Computed values

Q: What does PET-OMAD-S (machine-learned potential) give for the silver aluminum antimonide Ag6AlSb in Pmm2, no. 25 (+2% [010] uniaxial strain)?
A: The volume is 18 Å³ per atom.

Q: What does DFT-PBEsol give for rhombohedral lanthanum aluminate?
A: The volume is 11 Å³ per atom.
Measurements on it find a volume of 11.05 Å³/atom (diffraction).

Task: estimate the PET-OMAD-S (machine-learned potential) result for B1 niobium carbide.
Answer: volume 11 Å³ per atom
Experiment gives it a volume of 11.16 Å³/atom (diffraction).

Q: What does MACE-MPA-0 (machine-learned potential) give for SrPbZrTiO6 in Pmm2, no. 25?
A: The volume is 14 Å³ per atom.

Q: What does DFT-PBEsol give for Bi4AsO4I in C2/m, no. 12?
A: The volume is 20 Å³ per atom.

Task: estimate the DFT-PBE result for the Be-Ni-Zn compound Be8NiZn4 in I4/mmm, no. 139.
Answer: volume 11 Å³ per atom

Q: What does DFT-PBEsol give for the cadmium zinc telluride CdZn2Te3 in P3m1, no. 156?
A: The volume is 30 Å³ per atom.

Q: What does DFT-PBEsol give for body-centered tetragonal gallium?
A: The volume is 18 Å³ per atom.
In experiments on Ga (Cmcm), the volume is 18.68 Å³/atom (257 K, diffraction).

Task: estimate the PET-OMat-S (machine-learned potential) result for PtNiCu6 in P4/mmm (+1.5% biaxial strain in the (001) plane).
Answer: volume 12 Å³ per atom

Task: estimate the DFT-PBEsol result for ScBN2 in R3m.
Answer: volume 10 Å³ per atom

Task: estimate the PET-OMat-S+D3(BJ) (machine-learned potential) result for BaReH9 (barium nonahydridorhenate) in P63/mmc, no. 194.
Answer: volume 10 Å³ per atom

Task: estimate the GFN1-xTB (tight binding) result for fluorite-type nickel disilicide.
Answer: volume 15 Å³ per atom
Measurements on it find a volume of 13.17 Å³/atom (diffraction).